[PBEsol] CoAg [P3m1], biaxially strained by -0.5% in the (0001) plane: cell volume per atom = 14 Å³ per atom
[LDA] Sc₂Ge₂S₅ [P3̄m1]: theoretical E_g = 0.9 eV
[GW (G0W0@PBE)] beta-carborundum: theoretical E_g = 2.2 eV; vs experiment: band gap 2.4 eV (3C, indirect)
[PET-OMat-S (machine-learned potential)] Na₂HgI₄ [I4̄], biaxially strained by -2% in the (001) plane: cell volume per atom = 46 Å³ per atom
[r2SCAN] Hf₃Ge₂ [P4/mbm], biaxially strained by -1% in the (110) plane: theoretical E_g = 0.0 eV; vs experiment: unstrained Hf3Ge2 (P4/mbm): band gap 0 eV (metallic, no gap)
[PBE0@PBE] tin(IV) oxide [C2/c]: theoretical smallest direct gap = 3.481 eV; vs experiment: SnO2 (P42/mnm): band gap 3.6 eV (n-type)
[PBE] silicon(IV) oxide [Fd3̄m], [001] axis strained uniaxially by +2.4%: strain energy = 2.571 meV per atom, tension-positive uniaxial stress = 2.055 GPa
[PBE] ZrTiN₂ [P3̄m1], same cell size and shape as ZrMoN₂: DOS within ~0.2 eV of E_F = 0.543 states/eV per atom
[PBEsol] KAgH₂O₂ [Pma2]: ΔH_f = -0.9 eV/atom
[LDA] tetragonal bismuthyl bromide, +1.5% [100] uniaxial strain, lateral dimensions fixed: m_e* = 0.37 m0
[HSE06@PBE] 1T-stannic selenide, [11̄00] axis strained uniaxially by -3%: theoretical smallest direct gap = 1.747 eV; vs experiment: unstrained SnSe2 (CdI2 type, P-3m1): smallest direct gap 1.97 eV (single crystal, 77 K, allowed direct transitions, optical absorption edge)
[PBE] WN [P63mc] (remark: doubtful: it includes the strain energy of another functional's geometry): total energy with respect to the NiAs structure type = 106.1 meV per atom
[PBEsol] Li₃Al₂GaO₆ [C2/m]: cell volume per atom = 8 Å³ per atom
[PBE] zinc-blende GaP [F-43m]: calculated density = 4.015 g/cm³, mean NN distance = 2.383 angstrom, a-axis lattice constant = 5.502 angstrom, average Ga-site bond length (4 nearest neighbors) = 2.383 angstrom; vs experiment: density 4130 kg/m³, or 4.13 g/cm³ (cubic -43m), a = 5.449 Å (zincblende)
[LDA] MoPb₂ [P6₂22]: K_0 = 113 GPa
[HSE06] chalcopyrite CGSe, [001] axis strained uniaxially by +0.5%: theoretical E_g = 1.4 eV; vs experiment: unstrained CuGaSe2 (chalcopyrite, I-42d): band gap 1.7 eV
[rev-vdW-DF2] GeSb₂Se₄, ultrathin sheet, isotropic in-plane strain of +1.2%: mean NN distance = 2.793 angstrom, thickness t measured between outermost atomic centres = 10.39 angstrom, shortest Ge–neighbor distance in the first coordination shell = 2.652 angstrom, maximum first-shell bond length around germanium = 2.652 angstrom
[rVV10] W₃ReS₈ [P6̄m2], at 4.5 gigapascals: a-axis lattice constant = 3.175 angstrom, unit-cell parameter c = 23.76 angstrom, calculated density = 7.957 g/cm³, mean NN distance = 2.423 angstrom, average S-site bond length (3 nearest neighbors) = 2.423 angstrom
[PET-MAD-S 1.6 (machine-learned potential)] Ga₂S₂Te [I4₁md]: ΔH_f = -0.7 eV/atom
[PBE] NaMgSb [P4/nmm], -2.4% biaxial strain in the (001) plane (remark: without LO-TO splitting): highest Γ-point phonon frequency = 284 cm^-1
[PBE+D3(BJ)] 4H-gallium mononitride [P6₃mc], initially P63mc: a-axis lattice constant = 3.139 angstrom, unit-cell parameter c = 10.37 angstrom, calculated density = 6.282 g/cm³, mean NN distance = 1.947 angstrom, minimum pair distance r_min around Ga sites = 1.936 angstrom; vs experiment: GaN (hexagonal, P63mc): density 6.1 g/cm³ (293 K)
[PET-OMAD-S (machine-learned potential)] BST 50/50 [P4mm], biaxially strained by -2% in the (110) plane: strain energy = 9.128 meV per atom, mean biaxial stress (tension positive) = -6.291 GPa
[PBEsol] VGeO4 [Cmmm], on the lattice of MnGeO4: DOS within ~0.2 eV of E_F = 0.504 states/eV per atom, electron spin polarization in an energy window around E_F = 91.05 %, highest spin magnetic moment among all atomic sites = 0.940 Bohr magnetons
[PBE] hafnium(IV) selenide, ultrathin sheet: ionization potential (IP) = 5.6 eV
[PET-OMat-S (machine-learned potential)] M'-yttrium orthotantalate [P2/c], biaxially strained by +2% in the (010) plane: cell volume per atom = 13 Å³ per atom; vs experiment: unstrained YTaO4 (P2/c): volume 12.25 Å³/atom (diffraction)
[MACE-MPA-0 (machine-learned potential)] MnFe₃Ni₃Co [Pmm2], at 9 gigapascals: cell volume per atom = 11 Å³ per atom
[PBE] InGaO₃ [R32], biaxially strained by -0.75% in the (101̄0) plane: theoretical smallest direct gap = 1.617 eV; vs experiment: unstrained InGaO3 (β-Ga2O3 type, C2/m): band gap 3.3 eV (approximate)
[MACE-MPA-0 (machine-learned potential)] HfWO₅ [Pmn2₁]: VRH shear modulus G = 66.91 GPa, Hill Young's modulus E_H = 177.8 GPa, Voigt-Reuss-Hill Poisson ratio ν_VRH = 0.329, longitudinal sound velocity v_l (polycrystalline) = 6.066 km s⁻¹, transverse elastic wave velocity in the polycrystal = 3.065 km s⁻¹, elastic Debye temperature θ_D = 417.3 K
[GFN1-xTB (tight binding)] Ag [Fm-3m]: VRH shear modulus G = 22.05 GPa, Hill Young's modulus E_H = 62.11 GPa, single-crystal elastic constant C11 = 131.3 GPa, single-crystal elastic constant C12 = 103.7 GPa, single-crystal elastic constant C44 = 30.18 GPa, Voigt-Reuss-Hill Poisson ratio ν_VRH = 0.408; vs experiment: shear modulus 30.3 GPa (293 K, isotropic aggregate), Young's modulus 83 GPa (fcc), C11 130.5 GPa (A1, single crystal, 77 K, adiabatic), C12 93.7 GPa (single crystal, 300 K, adiabatic), C44 45.3 GPa (single crystal, 298 K), Poisson's ratio 0.37 (fcc)
[PBE] InHgAsS₃ [Cc], biaxially strained by +1.5% in the (001) plane: a-axis lattice constant = 7.162 angstrom, b = 11.91 angstrom, unit-cell parameter c = 8.105 angstrom, calculated density = 5.035 g/cm³, mean NN distance = 2.436 angstrom, shortest As–neighbor distance in the first coordination shell = 2.265 angstrom
[PBE] PdNiGeSi [Pm], [100] axis strained uniaxially by +1.6%: DOS within ~0.2 eV of E_F = 0.304 states/eV per atom
[PW91] elemental selenium [C2/m] (remark: doubtful): DOS within ~0.2 eV of E_F = 0.184 states/eV per atom